Simulation summary

With rev-vdW-DF2, we obtain for substitutional barium in bcc Rb (1 out of 32) an electronic density of states near the Fermi level (within about 0.4 eV) of 0.959 states/eV per atom.

With LDA, we obtain for the (010) surface of ordered Si0.5Ge0.5 (Pmm2) (21.8 Å slab, dangling bonds saturated with H) an IP of 4.2 eV.

With GGA-PBE, we obtain for Ga5P2As2Sb (R3m) an a of 4.062 Å, a c lattice constant of 49.86 Å, a ρ of 4.770 g/cm3, an avg. NN distance rNN of 2.448 Å and a minimum interatomic distance of 2.372 Å.

With r²SCAN, we obtain for the (010) surface of InS (Pnnm) (16.0 Å film) a calculated band-gap energy of 0.0 eV. When bulk InS (Pnnm) is measured, the band gap is 1.9 eV (single crystal, 300 K, optical measurements).